DFT results

Q: What does AM05 give for ScVPt2 [Amm2, no. 38] (lattice fixed to that of ScTaPt2)?
A: The average DOS within approximately ±0.2 eV of the Fermi level is 0.892 states/eV per atom, the average vF is 2.276 10⁵ m/s, the spin polarization near the Fermi level is -8.54 % and the highest spin magnetic moment among all atomic sites is 0.587 Bohr magnetons.

Q: What does vdW-DF-cx give for Zr10AlCd6Sn [P-31m]?
A: The E_form is -0.14 eV per atom.

Measurements on unstrained Bi2O3 (P-421c) find a volume of 16.91 Å³/atom (diffraction).
Q: What does PBEsol give for Bi2O3 [Fdd2] (+2% biaxial strain in the (010) plane)?
A: The V/N is 16.8 Å3/atom.

Task: estimate the HSE06@PBE result for In2GaAlO6 [R3].
Answer: calculated minimum direct band gap 3.557 eV

Q: What does r2SCAN+rVV10 give for Ti2SiTe6 [C2/m, no. 12]?
A: The average DOS within approximately ±0.2 eV of the Fermi level is 0.402 states/eV per atom.

Q: What does PBEsol give for MoNbN2 [P4/mmm, no. 123]?
A: The density is 8.868 g/cm3, the mean nearest-neighbour distance is 2.165 Å, the cell length a is 3.063 Å, the c-axis length is 4.329 Å and the Mo-site bond length averaged over the 6 nearest neighbours is 2.165 Å.

Task: estimate the LDA result for a 2D sheet of tin monoxide (remark: doubtful: it relaxed to a cell whose proportions differ from the given one's by over 8%; without LO-TO splitting).
Answer: highest Γ-point phonon frequency 586 1/cm

Task: estimate the PBEsol result for BeZnS2 [P3m1, no. 156].
Answer: B0 85 GPa

Q: What does GFN1-xTB (tight binding) give for ordered Ge0.5Si2.5N4 [Pm, no. 6] (+1% strain applied along the [010] axis)?
A: The strain energy per atom is 1.110 meV atom⁻¹ and the σ (uniaxial, tension positive) is 3.068 GPa.

Task: estimate the r2SCAN result for LiCaBr3 [Pm-3m, no. 221].
Answer: V/N 35.9 Å3/atom

Q: What does LDA give for a 2D sheet of tin(II) iodide?
A: The calculated minimum direct band gap is 2.330 eV.

In experiments on Fe (Im-3m), the bulk modulus is 168 GPa (293 K).
Task: estimate the PBE result for bcc iron [Im-3m, no. 229].
Answer: B0 192 GPa

Task: estimate the PBEsol result for Ti2N2O [Cmc21, no. 36].
Answer: E_form -2.07 eV per atom

Q: What does PBEsol give for ordered Sn0.2Si0.8C [R3m, no. 160] (under biaxial strain of +3.6% in the (11-20) plane, other dimensions fixed)?
A: The electron band mass is 0.37 m0.

Q: What does PBEsol give for ordered Cs0.5Li0.5NbO3 [R32, no. 155]?
A: The E_form is -2.43 eV per atom.

In experiments on KCl (Fm-3m), the band gap is 8.5 eV.
Task: estimate the B3PW91 result for CsCl-type potassium chloride.
Answer: calculated band gap Eg 6.82 eV

Task: estimate the PBEsol result for antimony pentoxide [P21/c, no. 14] ((100) plane strained biaxially by +1.6%) (remark: doubtful: this method may have relaxed the cell to another structure than the given one).
Answer: mh* (harmonic average over directions) 0.839 m0

Q: What does PBE give for Nb5VN3 [Cm, no. 8] ((001) plane strained biaxially by +0.75%)?
A: The V/N is 13.2 Å3/atom.

Task: estimate the SevenNet-l3i5 (machine-learned potential) result for MgCd2Zn3O6 [R3] (remark: without LO-TO splitting).
Answer: highest Γ-point phonon frequency 543 1/cm

Task: estimate the SevenNet-0 (machine-learned potential) result for distrontium germanide [P63/mmc, no. 194].
Answer: lowest ω_opt(Γ) (< 0 if imaginary) 14.18 1/cm

Task: estimate the r2SCAN result for SnSiO4 [Ima2].
Answer: electron band mass 0.72 m0

Q: What does PBE+U give for InMn3Al2O9 [Cmc21, no. 36]?
A: The V/N is 10.8 Å3/atom.

Q: What does PET-OMat-S+D3(BJ) (machine-learned potential) give for ReSSe [P-1, no. 2] ((001) plane strained biaxially by -1%)?
A: The strain energy per atom is 3.409 meV atom⁻¹ and the direction-averaged in-plane stress σip (positive for tension) is -2.860 GPa.

Q: What does LDA (VWN) give for antifluorite potassium oxide [Fm-3m, no. 225]?
A: The electron band mass is 0.38 m0.